Calculated properties

Pa$_{3}$LaO$_{9}$ [P3m1]
functional: HSE
computed direct band gap: 4.16 eV

PaBO$_{4}$ [I4$_{1}$/amd]
functional: HSE
computed direct band gap: 4.38 eV

PbClF [P-6m2]
functional: HSE
computed direct band gap: 4.05 eV
experimental value: PbClF (P4/nmm): band gap 5.2 eV (single crystal, reflection spectroscopy)

BiCsBr$_{2}$F$_{2}$ [P4/mmm]
functional: r²SCAN
computed direct band gap: 3.34 eV

W$_{4}$Mg$_{3}$Cs$_{2}$O$_{16}$ [I-42d]
functional: HSE
computed direct band gap: 6.67 eV

Ga$_{4}$P$_{4}$Se$_{3}$S$_{13}$ [P1]
functional: r2SCAN+rVV10
computed direct band gap: 2.24 eV

AlCaSiN$_{3}$ [Cm]
functional: HSE
computed direct band gap: 4.77 eV
experimental value: AlCaSiN3 (alloy, Cmc21): band gap 5.0 eV

AuBrCl$_{2}$ [C2/c]
functional: HSE
computed direct band gap: 1.93 eV

Cd$_{4}$KP$_{3}$ [R-3m]
functional: HSE
computed direct band gap: 0.62 eV

Al$_{3}$ScO$_{6}$ [Cm]
functional: HSE
computed direct band gap: 6.37 eV

In$_{2}$Ca$_{5}$Sb$_{6}$ [Pbam]
functional: HSE
computed direct band gap: 0.65 eV
computed band gap with SOC: 0.56 eV
experimental value: optical gap 0.64 eV (Ca5Ga2As6 type, optical absorption), band gap 0.64 eV (orthorhombic)

HfNiS$_{2}$ [P3m1]
functional: HSE
computed direct band gap: 1.23 eV

NaCl$_{3}$ [Pnma]
functional: r2SCAN+rVV10
computed direct band gap: 2.67 eV

WBeN$_{2}$ [P6$_{3}$mc]
functional: HSE
computed direct band gap: 2.02 eV

In2SiF6 [Fm-3m]
functional: HSE
computed direct band gap: 4.58 eV

MoPbCa$_{2}$O$_{6}$ [Pc]
functional: HSE
computed direct band gap: 3.27 eV
computed band gap with SOC: 3.12 eV

NbOI$_{2}$ [P-1]
functional: HSE
computed direct band gap: 1.76 eV

RbBrO$_{3}$ [R3m]
functional: HSE
computed direct band gap: 5.41 eV

tetragonal zircon VBiO$_{4}$
functional: HSE
computed direct band gap: 3.74 eV

ZrNaCl$_{4}$ [P-1]
functional: HSE06+D3
computed direct band gap: 1.49 eV
ρ: 2.96 g/cm^3
energy relative to competing phases: 47 meV/atom

Cs2V4O11 [Pmm2]
functional: r²SCAN
computed direct band gap: 2.71 eV

orthorhombic K$_{3}$SbS$_{4}$
functional: HSE
computed direct band gap: 3.39 eV
computed band gap with SOC: 3.39 eV

LaBaNaCl$_{6}$ [P3]
functional: HSE
computed direct band gap: 6.11 eV

LuCs$_{2}$F$_{5}$ [Imm2]
functional: HSE
computed direct band gap: 8.61 eV

CuTe$_{2}$I [P2$_{1}$/c]
functional: HSE
computed direct band gap: 1.62 eV
experimental value: optical gap 1.2 eV (single crystal, 298 K, spectral reflectance)

BiTl$_{2}$SbS$_{4}$ [Pm]
functional: r²SCAN
computed direct band gap: 0.90 eV

beta-AlAgO$_{2}$
functional: HSE
computed direct band gap: 2.64 eV

LaI3 [Cmcm]
functional: HSE
computed direct band gap: 2.94 eV

RaLiF$_{3}$ [P4/nmm]
functional: HSE
computed direct band gap: 8.53 eV
ρ: 6.36 g/cm^3
energy relative to competing phases: 94 meV/atom

AgC$_{4}$N$_{3}$ [R-3c]
functional: HSE
computed direct band gap: 3.95 eV

Cs$_{6}$Te$_{2}$ClF [Fm-3m]
functional: HSE
computed direct band gap: 2.70 eV

BaLa2S4 [I-42d]
functional: HSE
computed direct band gap: 3.06 eV